We ran PET-MAD-S 1.6 (machine-learned potential) on ordered Hf0.5Zr0.5WC [P3m1] (periodic 2/2 multilayer) and found that its cell volume per atom is 14 A^3/atom.
When yttrium oxychloride [P4/nmm] is calculated with DFT (LDA), the formation energy is -3.5 eV/atom. Measurements on it find a formation enthalpy of -1005 kJ/mol (powder, 298 K, solution calorimetry in 4 N HCl).
When CdZnO2 [P-4m2] is calculated with DFT-PBEsol, the formation energy is -1.2 eV/atom.
When TiW2 [Fmmm] is calculated with EAM (force field), the cell volume per atom is 16 A^3/atom.
We ran DFT-PBEsol on Ti5Nb [Cm] and found that its DOS within ~0.4 eV of E_F is 1.380 states/eV per atom.
When a 2D sheet of iron(II) bromide (bilayer, 0° twist, Br over deeper-lying Br) is calculated with DFT (LDA), the vacuum work function is 5.4 eV.
When a 2D sheet of niobium disulfide is calculated with PBE+D3(BJ), the formation energy is -1.1 eV/atom.
We ran HSE06@PBE on a sheet of Hf2N2IBr (two layers, parallel, I over Br) and found that its calculated band-gap energy is 1.5 eV.
When TiVO4 [P-421m] (periodic 2/2 multilayer) is calculated with PBE+U, the largest single-site spin moment (m_max) is 0.997 Bohr magnetons.
We ran MACE-MPA-0 (machine-learned potential) on cubic perovskite SrTaO3 [Pm-3m] and found that its cell volume per atom is 13 A^3/atom.
We ran MACE-MPA-0 (machine-learned potential) on ordered CdPbS0.5Se0.5Te [P1] (periodic 2/2 multilayer) and found that its isotropic shear modulus μ (Hill approximation) is 10.91 GPa and its Young's modulus (Voigt–Reuss–Hill average) is 28.68 GPa.
When ordered Hf0.25Zr0.25Ti0.5Si0.5Ge0.5 [Pm] (periodic 1/1 multilayer) is calculated with PET-MAD-S 1.6 (machine-learned potential), the B_0 is 126 GPa.
We ran PW91 on a 2D sheet of vanadium ditelluride (parallel-stacked bilayer, Te on top of V) and found that its DOS within ~0.2 eV of E_F is 0.576 states/eV per atom, its degree of spin polarisation around E_F is 4.93 % and its largest single-site spin moment (m_max) is 1.163 Bohr magnetons.
We ran DFT-HSE06 on a 2D sheet of boron nitride (parallel-stacked bilayer, N on top of B) (remark: doubtful: the step to a band edge, which was taken from another method's bands, may not hold here) and found that its EA is 0.7 eV.
We ran DFT-PBE on ordered Mg0.5Zn0.5S0.5Se0.25Te0.25 [Pm] (periodic 1/1 multilayer) and found that its cell volume per atom is 25 A^3/atom.
We ran MACE-MPA-0 (machine-learned potential) on ordered Cd0.5Mg0.25Zn0.25S0.5Se0.5 [P3m1] (periodic 1/1 multilayer) and found that its formation energy is -0.8 eV/atom.
We ran r2SCAN+D3(BJ) on a 2D sheet of tin disulfide and found that its ionization potential is 7.1 eV.
When rhodochrosite (MnCO3) [R-3c] is calculated with DFT (LDA) (remark: not the ground state; doubtful: it includes the strain energy of another functional's geometry), the formation energy is -1.7 eV/atom. When it is measured, the formation enthalpy is -882.8 kJ/mol (powder, 298 K, precipitated solid).
We ran WC on a 2D sheet of PtTe and found that its calculated band-gap energy is 0.0 eV.
When IrNi3 [R-3m] is calculated with DFT (LDA), the DOS within ~0.4 eV of E_F is 1.633 states/eV per atom, the degree of spin polarisation around E_F is -37.91 % and the largest single-site spin moment (m_max) is 0.671 Bohr magnetons.
We ran WC on ordered NiPdSi0.5Ge1.5 [Pm] (periodic 1/1 multilayer) and found that its DOS within ~0.4 eV of E_F is 0.323 states/eV per atom.
We ran DFT-r2SCAN on Ga3AlN2SbP [Pm] (periodic 2/2 multilayer) and found that its cell volume per atom is 18 A^3/atom.
When AlIn2GaN4 [Pm] (2 + 2 superlattice) is calculated with DFT-PBE, the conduction-band effective mass is 0.10 m₀.
When a 2D sheet of Cr2S2Se is calculated with PBE+D3(BJ) (remark: doubtful: the cells may be in different spin or electronic states, so their differences needn't come from the stated change), the net spin moment is 1.2 μB/atom.